the silver tin hydride Ag$_2$SnH$_6$ (Fm$\bar{3}$m) was studied in DFT-PBEsol, where its softest optical mode frequency at q = 0 (negative if unstable) equals -1093 cm⁻¹. the Sr-Cd-In compound SrCdIn (C2/m) was studied in PET-OMat-S (machine-learned potential) (remark: without LO-TO splitting), where its highest-frequency Γ mode without LO–TO splitting equals 129 cm⁻¹. Within DFT (LDA), GaGeP (P3m1) (+4.5% shear strain between [0001] and [11-20]) is found to have a softest optical mode frequency at q = 0 (negative if unstable) of 62.64 cm⁻¹. the beryllium copper gallium selenide Be$_2$CuGaSe$_4$ (I$\bar{4}$2m) was studied in PBEsol+D3(BJ), where its average electron effective mass equals 0.40 m0. Within DFT-r2SCAN, AgB$_2$CuS$_4$ (I$\bar{4}$) (-1.2% biaxial strain in the (100) plane) is found to have an E$_{strain}$ of 2.064 meV atom⁻¹ and a ⟨σ$_∥$⟩ (tension positive) of -1.831 GPa. Within DFT-r2SCAN, TaNO (C2/m) (-2.4% biaxial strain in the (001) plane, other dimensions held) is found to have an E$_{strain}$ of 29.06 meV atom⁻¹ and a ⟨σ$_∥$⟩ (tension positive) of -14.95 GPa. MoN (P63/mmc) (+1.2% biaxial strain in the (11-20) plane) was studied in DFT-r2SCAN, where its softest optical mode frequency at q = 0 (negative if unstable) equals 104.6 cm⁻¹. the mercury phosphide HgP$_2$ (P6$_3$/mmc) was studied in DFT (LDA) (remark: doubtful: it relaxed to a cell whose proportions differ from the given one's by over 8%), where its density of states within about 0.2 eV of the Fermi energy equals 0.169 states/eV per atom. AsBaBrMg (P4/nmm) was studied in MACE-MPA-0 (machine-learned potential), where its formation energy equals -1.3 eV atom⁻¹. Cs2KLuCl6 (Fm-3m) was studied in DFT-r2SCAN, where its average volume per atom equals 34 Å³ per atom. Within DFT-PBEsol, the Ti-Co compound TiCo$_5$ (P$\bar{6}$2m) is found to have a bulk elastic modulus of 224 GPa. the barium sulfide BaS$_2$ (Immm) was studied in DFT-r2SCAN, where its average volume per atom equals 31 Å³ per atom. In the lab, BaS2 (C2/c) shows a volume of 29.04 Å³/atom (diffraction). AgHS (Aem2) was studied in HSE06+D3, where its calculated smallest valence-to-conduction band gap at the same k-point equals 3.603 eV. Within DFT-r2SCAN, the Ta-Ni compound TaNi$_5$ (C2/m) is found to have a density of 11.43 g/cm^3, a mean NN distance of 2.489 Å, an a of 8.066 Å, a lattice constant b of 3.541 Å, a unit cell dimension c of 5.104 Å and a lattice parameter β (conventional cell) of 109.0 °. the W-Pt compound WPt (Pmma) was studied in DFT-PBEsol, where its average volume per atom equals 15 Å³ per atom. Within revTPSS, the Y-Pd-Rh compound Y$_2$PdRh (P4/mmm) is found to have a density of states within about 0.2 eV of the Fermi energy of 0.625 states/eV per atom and a ⟨v$_F$⟩ of 5.140 10⁵ m/s. Be$_3$HgS$_3$Se (R3m) was studied in DFT-r2SCAN, where its calculated smallest valence-to-conduction band gap at the same k-point equals 0.636 eV. Within vdW-DF2, the tantalum vanadium germanide TaVGe (P4/nmm) is found to have a density of states within about 0.2 eV of the Fermi energy of 0.598 states/eV per atom. SSiY$_2$ (I4$_1$/amd) was studied in DFT-PBEsol, where its density of states within about 0.2 eV of the Fermi energy equals 0.247 states/eV per atom, its Voigt–Reuss–Hill shear modulus equals 52.33 GPa, its isotropic Young's modulus in the Voigt–Reuss–Hill (VRH) scheme equals 129.6 GPa, its elastic tensor component C$_{11}$ equals 202.9 GPa, its elastic tensor component C$_{12}$ equals 24.09 GPa and its elastic tensor component C$_{13}$ equals 21.78 GPa. Within rev-vdW-DF2, AgCaSe$_4$SrY (P2/m) is found to have a formation energy of -1.6 eV atom⁻¹. MgCN2 (R-3m) (+0.5% uniaxial strain along [0001]) was studied in DFT (LDA), where its average volume per atom equals 10 Å³ per atom. VMo2CrO6 (R3) was studied in DFT-HSE06, where its formation energy equals -1.7 eV atom⁻¹. Within DFT (LDA), cubic Na$_3$Sb (+2.25% biaxial strain in the (001) plane, other dimensions held) is found to have an E$_{strain}$ of 2.669 meV atom⁻¹ and a ⟨σ$_∥$⟩ (tension positive) of 1.127 GPa. Within PBEsol+DMFT, the tantalum ruthenium silicide TaRu$_5$Si$_4$ (P4/mmm) (at 8 GPa) is found to have a long-time d-shell moment in the paramagnet (maximum over sites) of 0.041 μB, a highest instantaneous on-site magnetic moment of the d electrons of 1.432 μB and a quasiparticle mass enhancement 1/Z of 1.058.